DFT results

Formula & Space group & System & Theory & Remark & Result & experiment \\
\hline
VTaNbC$_{3}$ & P-1, #2 & point defect $\mathrm{Vac_{Ta}}$ (q = 0), periodic cell with 24 atoms & DFT-PBEsol & - & avg. 1NN radial relaxation around the defect (+ outward, − inward) 0.016 Å; maximum change in position of a host atom 0.095 Å & - \\
bismuth bromide & C2/m, #12 & - & r²SCAN+D3(BJ) & - & length of lattice vector a 7.160 Å; lattice parameter b 12.40 Å; lattice constant c 6.853 Å & - \\
orthorhombic germanium monosulfide & - & nanosheet, layer count 2 & DFT (LDA) & - & ionization potential (IP) 4.82 eV & GeS (orthorhombic (GeS-type, Pnma)): ionisation energy 5.7 eV (photoemission) \\
PbGe$_{11}$ & P3m1, #156 & point defect $\mathrm{V_{Ge}}$ (q = 0) (site 3 of 11), periodic cell with 48 atoms & DFT-PBE & doubtful & density of states within about 0.4 eV of the Fermi energy 0.210 states/eV per atom & - \\
CdZnO$_{2}$ & P-4m2, #115 & point defect $\mathrm{Zn_{i}}$ (q = 0), 32-atom simulation cell, with respect to the elemental phases & SCAN & doubtful: it includes the strain energy of another functional's geometry & formation energy E$_{f}$ 2.26 eV & - \\
FeOCl & Pmmn & sheet, 1 layer & LDA+U & doubtful & ionization potential (IP) 7.02 eV & - \\
rhombohedral Al4C3 & R-3m & neutral C vacancy (6-fold site), under -1.5% of biaxial strain in the (0001) plane, 28-atom cell & DFT-PBEsol & doubtful: the moment doesn't fit the electron count, so bands are partly filled on this k-mesh & computed E$_{gap}$ (HOMO-LUMO) 0.000 eV & - \\
TiNbSi$_{4}$(010) surface & P2$_{1}$/m, #11 & thickness t = 7.1 Å & DFT-PBEsol & - & mean nearest-neighbor separation 2.465 Å; slab thickness between the outermost nuclei 5.589 Å; shortest interatomic contact 2.379 Å & - \\
YScF6 & Fm-3m & - & DFT-r2SCAN & - & length of lattice vector a 8.392 Å & - \\
Ba$_{2}$TiSnO$_{6}$ & Fm-3m, #225 & - & DFT-r2SCAN & - & V/N 13.4 Å^3/atom & - \\
AlMo$_{3}$C$_{2}$N$_{2}$ & P-3m1, #164 & point defect $\mathrm{O_{N}}$, doped with 25% oxygen & DFT-r2SCAN & - & density of states within about 0.4 eV of the Fermi energy 0.247 states/eV per atom & - \\
PtPdSi$_{2}$(010) surface & Pmc2$_{1}$, #26 & thickness t = 18.2 Å & DFT-PBEsol & - & WF 4.86 eV & - \\